DFT results

[r²SCAN] Ba2CaSe [P4/nmm]: volume per atom = 45.3 Å3/atom
[r2SCAN+rVV10] NiGaTe2 [P3m1]: volume per atom = 23.4 Å3/atom
[r²SCAN] NiAs-type chromium monoselenide: volume per atom = 19.3 Å3/atom [experimental value: volume 17.69 Å³/atom (diffraction)]
[r2SCAN+rVV10] Ti2SnO5 [P-1]: volume per atom = 13.2 Å3/atom
[r²SCAN] V6InSn [P4/mmm]: volume per atom = 15.7 Å3/atom
[r2SCAN+rVV10] ZnGaTe2I [Cm]: volume per atom = 32.1 Å3/atom
[r2SCAN+rVV10] ArSe2 [P6/mmm]: volume per atom = 44.5 Å3/atom
[r2SCAN+rVV10] NaLiS [P63/mmc]: volume per atom = 17.3 Å3/atom
[r²SCAN] Sr9La6Al6Re4O35 [Immm]: volume per atom = 12.6 Å3/atom
[r²SCAN] ScHf3N5 [Cmcm], no spin: volume per atom = 12.0 Å3/atom
[r2SCAN+U] Cu3Os4O12 [P2/m]: volume per atom = 10.6 Å3/atom
[r²SCAN] CoPd5Te [P4/mmm]: volume per atom = 16.6 Å3/atom
[r²SCAN] MgCrP [R-3m]: volume per atom = 17.9 Å3/atom
[r²SCAN] TiPt [P21/m]: volume per atom = 15.5 Å3/atom [experimental value: TiPt (Pm-3m): volume 16.26 Å³/atom (diffraction)]
[PBE0] thorite (thorium(IV) silicate): volume per atom = 13.4 Å3/atom [experimental value: volume 13.45 Å³/atom (diffraction)]
[r²SCAN] caesium hexafluorophosphate [F-43m]: volume per atom = 22.3 Å3/atom
[r2SCAN+rVV10] LuVBi2 [P21/m]: volume per atom = 26.9 Å3/atom
[r2SCAN+U] Ni3(PO4)2 [R-3m]: volume per atom = 9.6 Å3/atom [experimental value: Ni3(PO4)2 (P21/c): volume 10.65 Å³/atom (diffraction)]
[r2SCAN+rVV10] Ir2Sb3O6 [P21/c], no spin: volume per atom = 13.3 Å3/atom
[r²SCAN] W3Ru3Cd [Cm]: volume per atom = 15.6 Å3/atom
[r²SCAN] CoNi2Ge2 [Cmcm]: volume per atom = 12.2 Å3/atom
[r²SCAN] ScRhB [P2/m]: volume per atom = 12.9 Å3/atom
[r²SCAN] MnHf2TaN5 [Cmc21]: volume per atom = 11.2 Å3/atom
[r²SCAN] Mn2Al9 [Cmcm]: volume per atom = 14.9 Å3/atom